When KNa$_2$Cl$_3$ in Immm is calculated with SevenNet-l3i5 (machine-learned potential), the atomic volume is 26.3 Å³ per atom.
We ran GGA-PBE on Ta in Im-3m and found that its atomic volume is 18.3 Å³ per atom. When Ta (Im-3m) is measured, the volume is 18.01 Å³/atom (diffraction).
We ran Tersoff (force field) on germanium (Ge) in Ia-3 (-3% biaxial strain in the (111) plane) and found that its atomic volume is 20.2 Å³ per atom. Experimentally, unstrained Ge (Fd-3m) has a volume of 22.64 Å³/atom (298 K, diffraction).
We ran MACE-MPA-0 (machine-learned potential) on Mg7SSe6 in Imm2 and found that its atomic volume is 26.6 Å³ per atom.
We ran LDA on AgZrS$_2$ in R3m and found that its atomic volume is 18.1 Å³ per atom.
We ran PET-OMat-S (machine-learned potential) on Pb$_2$BiVO$_6$ in P4/mmm (remark: not the ground state) and found that its atomic volume is 14.7 Å³ per atom. As measured, Pb2BiVO6 (Pc) has a volume of 16.36 Å³/atom (diffraction).
When HgGeAsBi in R3m is calculated with GGA-PBE, the atomic volume is 31.7 Å³ per atom.
We ran r²SCAN on monoclinic HfO2 in P21/c and found that its atomic volume is 11.4 Å³ per atom. As measured, HfO2 (P21/c) has a volume of 11.53 Å³/atom (diffraction).
We ran r²SCAN on tetragonal strontium stannate and found that its atomic volume is 13.3 Å³ per atom. Experiment gives SrSnO3 (Pnma) a volume of 13.13 Å³/atom (diffraction).
When PbZn$_5$STe$_5$ in P3m1 is calculated with LDA, the atomic volume is 27.6 Å³ per atom.
When CoPd in P3m1 (-0.75% uniaxial strain along [1-100]) is calculated with GGA-PBEsol, the atomic volume is 12.7 Å³ per atom.
We ran GGA-PBE on Na5AgF6 in P2/m and found that its atomic volume is 13.5 Å³ per atom.
When SnSi3C2Ge2 in Pm (at 20 GPa) is calculated with optB88-vdW, the atomic volume is 13.9 Å³ per atom.
We ran LDA on fcc palladium and found that its atomic volume is 14.2 Å³ per atom. As measured, it has a volume of 14.75 Å³/atom (diffraction).
When Ni$_6$PSn$_2$ in P-62m is calculated with GGA-PBE, the atomic volume is 13.5 Å³ per atom.
When rubidium germanium iodide (RbGeI$_3$) in Pm-3m (at 1.5 GPa) is calculated with CHGNet 0.3.0 (machine-learned potential), the atomic volume is 40.1 Å³ per atom. When RbGeI3 (Pm-3m) at ambient pressure is measured, the volume is 43.07 Å³/atom (diffraction).
We ran MACE-MPA-0 (machine-learned potential) on CuPt-ordered InGaP2 in R3m (-1.5% biaxial strain in the (0001) plane) and found that its atomic volume is 23.4 Å³ per atom.
We ran LDA on Ge$_2$Sc$_2$Te$_5$ in P-3m1 and found that its atomic volume is 27.1 Å³ per atom.
When titanium arsenide (TiAs) in P6$_3$/mmc (-0.5% uniaxial strain along [1-100]) is calculated with LDA, the atomic volume is 16.3 Å³ per atom.
We ran PBE+D3(BJ) on Mg$_3$Al$_2$N$_4$ in C2/c (-3% uniaxial strain along [001]) and found that its atomic volume is 10.5 Å³ per atom.
We ran GGA-PBE on ZrTa$_3$C$_4$ in R-3m and found that its atomic volume is 11.6 Å³ per atom.
When Ti2SeS in Pmm2 (+1.2% biaxial strain in the (010) plane) is calculated with LDA, the atomic volume is 15.3 Å³ per atom.
We ran GGA-PBEsol on Ga$_3$AlAs$_4$ in Cm (+4.5% uniaxial strain along [001]) and found that its atomic volume is 23.4 Å³ per atom.
When WSiC$_2$ in I-42d is calculated with MACE-MPA-0 (machine-learned potential), the atomic volume is 11.7 Å³ per atom.
When BaRu2P2 in I4/mmm is calculated with GGA-PBEsol, the atomic volume is 19.2 Å³ per atom.
When delafossite CuInO2 in R-3m is calculated with PET-OMAD-S (machine-learned potential), the atomic volume is 13.7 Å³ per atom. In the lab, CuInO2 (R-3m) shows a volume of 13.60 Å³/atom (diffraction).
We ran GGA-PBE on ScAlN$_2$ in P3m1 and found that its atomic volume is 12.6 Å³ per atom.
When K$_4$ZnBiAs in R3m (-1% biaxial strain in the (10-10) plane) is calculated with GGA-PBE, the atomic volume is 41.2 Å³ per atom.
We ran rev-vdW-DF2 on Al$_2$B$_3$N$_4$P in Cm (at 6 GPa) and found that its atomic volume is 10.3 Å³ per atom.
When L11 PtCu in R-3m (-0.5% biaxial strain in the (0001) plane) is calculated with PET-OMAD-S (machine-learned potential), the atomic volume is 13.3 Å³ per atom.
When corundum-type In2O3 in R-3c (+1.2% biaxial strain in the (0001) plane) is calculated with GGA-PBEsol, the atomic volume is 13.2 Å³ per atom. In the lab, unstrained In2O3 (R-3c) shows a volume of 12.61 Å³/atom (diffraction).
We ran rev-vdW-DF2 on AlBN2 in P-6m2 and found that its atomic volume is 12.4 Å³ per atom.